Computed values

C23H30O9 (P1) by r2SCAN+rVV10 shifted to the HSE06 gap → refractive index at long wavelengths 1.62, electronic permittivity 2.64, refractive index at 589 nm 1.65, birefringence at long wavelengths 0.056, birefringence at 589 nm 0.064, Abbe number 39
KAsO3 (Pbcn) by r2SCAN → electrons per atom (filled shells, O 2p) 5.0, band centre from the valence band top (filled shells, O 2p) -1.91 eV
Tl2HgZnCl6 (C2/m) by HSE06 → theoretical band gap 2.87 eV
Zr6C2O (Pnnm) by r2SCAN → elastic constant (C44) 63.0 GPa, elastic constant (C55) 54.6 GPa, elastic constant (C66) 61.7 GPa
Ti (R-3m) by r2SCAN (remark: metallic, and in good metals electrons carry most of the heat) → bulk over shear modulus 2.35, longitudinal sound speed 6.31 km/s, transverse sound speed 3.29 km/s, mean sound speed 3.68 km/s, Debye temperature 423 K, minimum lattice thermal conductivity 1.1 W/(m K) [experimental value: Ti (P63/mmc): longitudinal speed of sound 6000 m/s (293 K), transverse speed of sound 3125 m/s (298 K), mean speed of sound 3.539 km/s (polycrystal, 298 K, Debye average of ultrasonic velocities); Ti (phase not stated): Debye temperature 420 K (calorimetric, from low-temperature heat capacity)]
YCo4Zn (F-43m) by r2SCAN → field gradient Vzz (Y) 0.00 ×10²¹ V/m², field gradient Vzz (Co) -3.02 ×10²¹ V/m², field gradient's asymmetry (Co) 0.00, quadrupole coupling size (Co) 30.7 MHz, highest NQR line (Co) 6.58 MHz, field gradient Vzz (Zn) 0.00 ×10²¹ V/m²
HfTaCo2H6 (Amm2) by r2SCAN → theoretical band gap with spin-orbit coupling 0.00 eV
NpHfN2Te (P2_1/m) by HSE06 → theoretical band gap 1.51 eV
MnWO4 (C2/c) by r2SCAN+U+rVV10 → volume 11.4 Å³ per atom [experimental value: MnWO4 (P2/c): volume 11.58 Å³/atom (diffraction)]
Ni2IrTe6 (C2/m) by r2SCAN+rVV10 → formation energy -0.27 eV per atom
C14H14N4O6 (P-1) by r2SCAN+rVV10 shifted to the HSE06 gap → theoretical onset above band gap 0.10 eV, onset of direct absorption at 10 per μm 3.71 eV, direct absorption at 589 nm 0.00 per μm, efficiency of an ideal solar cell 0.5 μm thick by direct absorption 6.8 %
Cs2CaCl4 (I4/mmm) by r2SCAN+rVV10 → hole mass (in the ab plane) 11 m_e, hole mass (along c) 6.0 m_e
Ba2BiS3 (Immm) by r2SCAN+rVV10 → band centre from the Fermi level (filled shells, S 3p) -2.41 eV
La3Pd3Zn8 (Immm) by r2SCAN → states at the Fermi level 0.56 per eV per atom
C22H18CuLu2N2O18 (P-1) by r2SCAN+rVV10 → mean Bader basin volume (N) 12.4 Å³, mean Bader basin volume (H) 5.2 Å³, mean Bader basin volume (Lu) 11.4 Å³, mean Bader basin volume (Cu) 10.1 Å³, mean Bader basin volume (C) 7.8 Å³, mean Bader basin volume (O) 16.2 Å³
TlCeBr6 (R-3) by r2SCAN+rVV10 → net magnetic moment 0.12 μB per atom